{"formula": "cubic Sc2O3", "sg": "Ia-3, No. 206", "xc": "rev-vdW-DF2", "elastic tensor component C33 [GPa]": 274, "elastic tensor component C44 [GPa]": 87.6, "elastic tensor component C66 [GPa]": 87.6}
{"formula": "V", "sg": "Im-3m", "xc": "r2SCAN+D3", "elastic tensor component C33 [GPa]": 292, "elastic tensor component C44 [GPa]": 16.4, "elastic tensor component C66 [GPa]": 16.4, "measured": "C44 = 43.36 GPa (298 K, ultrasonic pulse superposition)"}
{"formula": "NaBrO3", "sg": "P2_13, No. 198", "xc": "HSE06+D3", "elastic tensor component C33 [GPa]": 65.7, "elastic tensor component C44 [GPa]": 18.2, "elastic tensor component C66 [GPa]": 18.2, "measured": "C44 = 15 GPa (cubic, single crystal, 298 K)"}
{"formula": "Ag", "sg": "Fm-3m", "xc": "BLYP", "elastic tensor component C33 [GPa]": 82.9, "elastic tensor component C44 [GPa]": 24.8, "elastic tensor component C66 [GPa]": 24.8, "measured": "C44 = 46.1 GPa (fcc, 298 K)"}
{"formula": "antifluorite Be2C", "xc": "r2SCAN+D3", "elastic tensor component C33 [GPa]": 621, "elastic tensor component C44 [GPa]": 223, "elastic tensor component C66 [GPa]": 223}
{"formula": "gamma'-MoC", "sg": "P6_3/mmc, No. 194", "xc": "r2SCAN", "elastic tensor component C33 [GPa]": 495, "elastic tensor component C44 [GPa]": 149, "elastic tensor component C66 [GPa]": 186}
{"formula": "zinc-blende BN", "xc": "r2SCAN", "elastic tensor component C33 [GPa]": 824, "elastic tensor component C44 [GPa]": 467, "elastic tensor component C66 [GPa]": 467, "measured": "C44 = 480 GPa (cubic)"}
{"formula": "galenobismutite (PbBi2S4)", "xc": "rVV10", "elastic tensor component C33 [GPa]": 83.1, "elastic tensor component C44 [GPa]": 34.6, "elastic tensor component C66 [GPa]": 22.0}